Within HSE06+BSE, tetragonal ordered In₀.₅Ga₀.₅Se in P4₂/m is found to have a median photon energy hν for optical transitions of 3.887 eV.
cubic Fe₁₃Ge₃ in Pm-3m was studied in mBEEF, where its total magnetic moment per atom equals 2.06 μ_B/atom.
rhombohedral Ta₂RuCo₃ in R-3m was studied in TM, where its electronic density of states near the Fermi level (within about 0.2 eV) equals 1.482 states/eV per atom.
Within HSE06, ScSnO in P4/nmm is found to have a calculated electronic band gap of 0.00 eV.
trigonal AgHf₂N₃ in P-3m1 was studied in LDA, where its cell volume per atom equals 12.1 Å^3/atom.
Within r2SCAN, KFeO3 in R-3 is found to have a formation energy from the elements of -1.45 eV/atom.
Within OFR2, CaScAl6 in P4/mmm (-1.5% biaxial strain in the (001) plane) is found to have an electronic density of states near the Fermi level (within about 0.2 eV) of 0.341 states/eV per atom.
Within r2SCAN, orthorhombic ZrPt₆Ag in Amm2 is found to have a density ρ of 17.77 g/cm3, a mean nearest-neighbor separation of 2.799 Å, an a of 7.975 Å, a b-axis length of 5.669 Å and a lattice constant c of 16.99 Å.
Within WC, CoCuIn in I4mm (at 8 GPa) is found to have an electronic density of states near the Fermi level (within about 0.2 eV) of 0.657 states/eV per atom and an average v_F of 2.950 10⁵ m/s.
As measured, unstrained CdO (Fm-3m) has an optical gap of 2.5 eV. B1 cadmium oxide ((001) plane strained biaxially by -1%) was studied in HSE06, where its calculated electronic band gap equals 0.86 eV.
A free-standing 2D crystal of SnMoS₄ (in-plane ε_xx = ε_yy = +3.2%) was studied in HSE12s, where its calculated electronic band gap equals 0.34 eV.
orthorhombic P₂S₂Se in Immm was studied in PET-OMat-S (machine-learned potential), where its formation energy from the elements equals 0.14 eV/atom.
Within r2SCAN+D3(BJ), trigonal ZrNbSnS₆ in P-31c is found to have a cell volume per atom of 22.2 Å^3/atom.
hexagonal europium(III) chloride in P6₃/m was studied in MACE-MPA-0 (machine-learned potential) (remark: doubtful: it relaxed to a cell whose proportions differ from the given one's by over 8%), where its cell volume per atom equals 28.7 Å^3/atom.
Within HSE06, trigonal Ni₂AuIn₂ in P3m1 is found to have a lowest zone-center optical phonon frequency (negative if imaginary) of 93.74 cm^-1.
Within vdW-DF2, Co2Al2Cu in R3m (remark: doubtful: it includes the strain energy of another functional's geometry) is found to have a formation energy from the elements of -0.11 eV/atom.
Hg3WN4 in I-42m (-2% uniaxial strain along [001]) was studied in r2SCAN (remark: doubtful: a label or description may not fit the structure that was computed), where its distance from N to its farthest first-shell neighbor equals 1.881 Å.
rhombohedral HfTa₂WC₃ in R3m was studied in vdW-DF-C09, where its electronic density of states near the Fermi level (within about 0.2 eV) equals 0.331 states/eV per atom.
Within MACE-MPA-0 (machine-learned potential), orthorhombic Ti₅B₆ in Cmmm is found to have a cell volume per atom of 9.9 Å^3/atom.
tetragonal Pb₄SbAsBr₂ in I-4m2 ((001) plane strained biaxially by +4.5%) was studied in r2SCAN, where its E(ε) − E(0) equals 33.79 meV/atom and its half-trace of the in-plane stress tensor (compression negative) equals 3.319 GPa.
orthorhombic Ba₃Fe₂O₅ in Immm was studied in PBEsol, where its total magnetic moment per atom equals 0.59 μ_B/atom.
monoclinic Co₃Pt₂Cu in C2/m ((001) plane strained biaxially by -0.75%) was studied in PBEsol, where its calculated electronic band gap equals 0.00 eV.
orthorhombic MgRuCuZn in Pmmm ((001) plane strained biaxially by +1.2%) was studied in LAK, where its electronic density of states near the Fermi level (within about 0.2 eV) equals 0.417 states/eV per atom and its average v_F equals 4.551 10⁵ m/s.
When MgO (Fm-3m) is measured, the density is 3.6 g/cm³ (periclase, 298 K) and a = 4.214 Å (rocksalt, single crystal, XRD 002 reflection). Within PBEsol, magnesium oxide is found to have a density ρ of 3.576 g/cm3, a mean nearest-neighbor separation of 2.107 Å, an a of 4.215 Å and an avg. NN distance at the Mg site (6 neighbors) of 2.107 Å.
GaAl6Sb4As3 in R3m (+3% biaxial strain in the (0001) plane) was studied in HSE06, where its perpendicular strain ε_⊥ along the (0001) normal equals -1.240 %.
Within HSE06+D3(BJ), trigonal In₃Se₂S in P3m1 (at a pressure of 3 GPa) is found to have a calculated electronic band gap of 1.45 eV.
trigonal Ag₂CuSn in P3m1 was studied in PBEsol, where its formation energy from the elements equals 0.16 eV/atom.
tetragonal ZrNbTa₂Ge₂ in P4mm was studied in PET-OMat-S (machine-learned potential), where its incompressibility equals 161 GPa.
orthorhombic BaSrMgS₂I₂ in Cmmm was studied in PBEsol, where its effective mass of electrons equals 0.44 m0.
Within PBEsol+DMFT, trigonal W₂V₂S₅Te₃ in P3m1 is found to have a largest local d moment surviving at long times in the paramagnet of 0.679 Bohr magnetons, a largest instantaneous d-shell magnetic moment of 1.927 Bohr magnetons and a mass enhancement factor of 1.613.
Sr2Pt4AgSb3 in P-4m2 (-1.5% uniaxial strain along [001]) was studied in PBEsol (remark: doubtful), where its electronic density of states near the Fermi level (within about 0.2 eV) equals 0.375 states/eV per atom.
When unstrained HfSiO4 (amorphous) is measured, the band gap is 6.0 eV. Within vdW-DF3-opt2, HfSiO4 in Cmmm (-2.4% biaxial strain in the (010) plane) is found to have a calculated electronic band gap of 2.06 eV.